Calculated properties

Compound; Symmetry; System; Functional; Remark; Result; observed
rock-salt ScBi; Fm-3m; -; PET-OMat-S (machine-learned potential); without LO-TO splitting; highest Γ-point phonon frequency 176 cm-1; -
Bi3Sb3Se2STe6; -; 2D slab, +4.5% uniaxial strain in its plane, at right angles to a shortest lattice vector; HSE06; doubtful; IP 6.2 eV; -
ordered Sn0.5Ge0.5O2; Cmmm, #65; -; PBE; -; "lattice parameter along the a axis 6.524 angstrom; cell length b 6.637 angstrom; lattice parameter c 3.077 angstrom; theoretical density 6.365 g/cm3; average nearest-neighbor distance 1.952 angstrom"; -
IrCaO3; Cmcm, #63; at 4 GPa; optB88-vdW; -; mean atomic volume 11 Å³/atom; IrCaO3 (Cmcm) at ambient pressure: volume = 11.30 Å³/atom (100 K, diffraction)